Computed values

With r2SCAN, we obtain for Ba₂CuF₆ (space group Cmce) (remark: the magnetic order is undecided) a magnetic moment of 0.1 μB per atom. With r2SCAN, we obtain for TeO₂ (tellurium dioxide) (space group P4₁2₁2) a r2SCAN-calculated ε_inf of 3.99. Experiment gives TeO2 (alpha, tetragonal paratellurite, P41212) an electronic permittivity of 5.38 (single crystal, along c, 300 K, FT-IR reflectance). With r2SCAN, we obtain for LaPdIn (space group P6̄2m) a theoretical electronic band gap of 0.0 eV. Calculations on La2InGe2 (space group P4/mbm) with r2SCAN yield a mean atomic volume of 27 Å³ per atom. Calculations on NaLaAlF₇ (space group P2₁) with r2SCANh yield a magnetic moment of 0.0 μB per atom. Calculations on Ca₂ZnAl₂N₄ (space group C2/c) with r2SCAN yield a mean atomic volume of 12 Å³ per atom. Calculations on Zr3Os5Be (space group P-62m) with r2SCAN yield a mean atomic volume of 16 Å³ per atom. Calculations on CoBeB (space group P3₂12) with r2SCAN yield a magnetic moment of 0.0 μB per atom. With HSE06, we obtain for SrTaF₇ (space group Cmcm) a theoretical electronic band gap of 7.2 eV. With r2SCAN, we obtain for LiWSe₂ (space group P1̄) a theoretical direct band gap of 0.88 eV. With r2SCAN, we obtain for Sr2BrCl3 (space group Pn-3m) a formation energy of -2.7 eV/atom. With PBE, we obtain for Rb₂MgPb₄ (space group Cmc2₁) a crystal density of 5.48 g cm⁻³, an E_hull (compound itself excluded from the hull) of 20 meV per atom and a cohesive energy of the solid of 2.26 eV/atom.